DFT results

Task: estimate the PW91 result for the (11-20) surface of InGa2PAs2 in P3m1 (8.1 Å film).
Answer: electron affinity 3.97 eV

Task: estimate the PBEsol result for the (001) surface of CoCu in P2/m (18.2 Å film).
Answer: surface energy σ 2.05 J/m2

Q: What does WC give for In5AlP6 in Pmm2 (remark: doubtful: it includes the strain energy of another functional's geometry)?
A: The enthalpy of formation is -0.28 eV/atom.

Task: estimate the PBEsol result for orthorhombic CaCu₂Pt₃ in Cmmm.
Answer: enthalpy of formation -0.42 eV/atom

Task: estimate the PBE result for the (010) surface plane of orthorhombic TiNiSi in Pnma (thickness t = 3.7 Å).
Answer: vacuum work function 4.43 eV

Task: estimate the MACE-MPA-0 (machine-learned potential) result for monoclinic Ir₂PdNiSiGe₃ in Pm.
Answer: enthalpy of formation -0.41 eV/atom

Task: estimate the PET-OMat-S (machine-learned potential) result for rhombohedral Ag₆AsPS₆ in R3 (remark: doubtful: it relaxed to a cell whose proportions differ from the given one's by over 8%).
Answer: V/N 22.4 Å3/atom

Q: What does PBE give for the (11-20) surface plane of trigonal InAl₂N₃ in P3m1 (thickness t = 6.5 Å)?
A: The surface energy σ is 1.51 J/m2.

Task: estimate the PBE0 result for Se substituting for P in B6P in R-3m (1 in 4) (remark: doubtful: a missing or small moment may come from starting with too little spin, or none).
Answer: calculated width of the largest electronic gap close to EF 2.108 eV, calculated occupied-unoccupied gap 0.000 eV, total magnetic moment per cell 0.000 Bohr magnetons and maximum local spin moment 0.000 Bohr magnetons
In the lab, undoped B6P (boron carbide type, R-3m) shows a band gap of 3.3 eV (300 K, indirect, E perpendicular to c, optical absorption).

Q: What does PBE give for ZrGeSi4N8 in C2/m (remark: doubtful)?
A: The harmonic average of the effective mass of holes over crystal directions is 0.651 m_e.

Q: What does PBE+D3 give for the (100) surface plane of tetragonal In₂AlSb₃ in I-4m2 (thickness t = 6.8 Å)?
A: The electron affinity is 4.57 eV.

Task: estimate the PBEsol result for cubic Eu₃Sb₅O₁₂ in I-43m.
Answer: maximum local spin moment 6.008 Bohr magnetons

Task: estimate the MACE-MPA-0+D3(BJ) (machine-learned potential) result for monoclinic In₂Ga₃AlSb₆ in Cm.
Answer: shear modulus (VRH average) 23.32 GPa, aggregate Young's modulus Y (VRH) 60.86 GPa, Γ-point frequency of the computational cell's topmost phonon branch 300.1 cm⁻¹, Poisson's ratio (Voigt–Reuss–Hill average) 0.305, Vickers hardness HV from an empirical formula 3.522 GPa and polycrystalline longitudinal sound velocity 3.913 km/s

Task: estimate the PBEsol result for Sb_Sn in 1T-SnS₂ (1 out of 9) (remark: doubtful).
Answer: total magnetic moment per cell 0.139 Bohr magnetons and maximum local spin moment 0.018 Bohr magnetons

Q: What does PW91 give for the (010) surface plane of monoclinic Al₆P₂As₃Sb in Cm (thickness t = 12.1 Å)?
A: The E_vac − E_VBM is 5.22 eV.

Q: What does r²SCAN give for the (110) surface plane of orthorhombic SiGe in Imm2 (H-terminated 10.3 Å slab)?
A: The nucleus-to-nucleus film thickness excluding hydrogen atoms is 7.965 Å and the closest contact distance among atoms other than hydrogen is 2.365 Å.

Task: estimate the PBE+D3(BJ) result for a neutral Te interstitial in HfTe2 in P-3m1 (27-atom cell).
Answer: D(E) averaged from about 0.4 eV below to about 0.4 eV above EF 0.360 states/eV per atom

Q: What does MEAM (force field) give for cubic Co₃NiAl₄ in Im-3m?
A: The V/N is 11.7 Å3/atom.

Task: estimate the PBE result for Au_Ag in tetragonal LaAgPbSb in P4/nmm (1 out of 8).
Answer: D(E) averaged from about 0.4 eV below to about 0.4 eV above EF 0.575 states/eV per atom

Q: What does PBEsol give for a (001) film of Fe (thickness t ≈ 10 Å)?
A: The net magnetic moment μ is 2.54 μ_B/atom.

Q: What does PET-OMat-S (machine-learned potential) give for a neutral Fe-on-Ni antisite (next to 8 Ni and 4 Pt) in FePtNi6 in P4/mmm (32-atom cell, from the pure elements)?
A: The defect formation energy is -0.25 eV.

Q: What does PBE give for neutral Al_Sc (site 1 of 2) in rhombohedral Sc₄AlN₅ in R-3m (40-atom supercell, referenced to the pure elements)?
A: The defect formation energy is 1.99 eV.

Task: estimate the PET-OMat-S+D3(BJ) (machine-learned potential) result for gray As in R-3m.
Answer: V/N 21.1 Å3/atom
As measured, it has a volume of 21.33 Å³/atom (78 K, diffraction).

Task: estimate the SevenNet-0+D3(BJ) (machine-learned potential) result for a sheet of trigonal Mg₄H₂O₅ in P-3m1 (layer count 1).
Answer: enthalpy of formation -2.36 eV/atom